Calculated properties

With DFT (LDA), we obtain for WMoO$_{2}$S$_{2}$ (space group No. 187) (+2% biaxial strain in the (0001) plane) a D(E) averaged from about 0.2 eV below to about 0.2 eV above E$_{F}$ of 0.136 states/eV per atom.
Calculations on HfVN$_{2}$ (hafnium vanadium nitride) (space group No. 187) with TPSS (remark: doubtful: it includes the strain energy of another functional's geometry) yield a ΔE$_{f}$ of -1.31 eV per atom.
With DFT-PBE, we obtain for LaAl$_{2}$Ge$_{2}$ (lanthanum aluminum germanide) (space group No. 164) (+0.75% biaxial strain in the (0001) plane) a min. optical phonon freq. at Γ (imag. as negative) of 92.97 1/cm.
With PET-MAD-S 1.6 (machine-learned potential), we obtain for MgZn$_{4}$S$_{4}$Se (space group No. 160) a G$_{H}$ of 29.61 GPa, a VRH-averaged elastic modulus E of 77.59 GPa, a C$_{11}$ of 110.8 GPa, a C$_{12}$ of 51.47 GPa, a C$_{13}$ of 40.37 GPa and a C$_{33}$ of 127.0 GPa.
Calculations on AgBiPCl (space group No. 6) (at 1.5 GPa) with DFT-PBE yield a computed energy gap of 0.00 eV.
Calculations on Ga$_{5}$N$_{4}$As (space group No. 160) with DFT-PBE yield a D(E) averaged from about 0.2 eV below to about 0.2 eV above E$_{F}$ of 0.130 states/eV per atom.
Calculations on Ge-IV (at 8 GPa) with DFT-PBE yield a volume per atom of 19.9 Å³ per atom. As measured, Ge (Fd-3m) at ambient pressure has a volume of 22.64 Å³/atom (298 K, diffraction).
With rev-vdW-DF2, we obtain for Sn$_{5}$Ge$_{3}$O$_{8}$ (space group No. 8) (remark: doubtful: the cell's symmetry or starting geometry may have kept it from a lower structure) a shortest O–neighbor distance in the first coordination shell of 1.944 Å and a longest O bond length in the first coordination shell of 2.433 Å.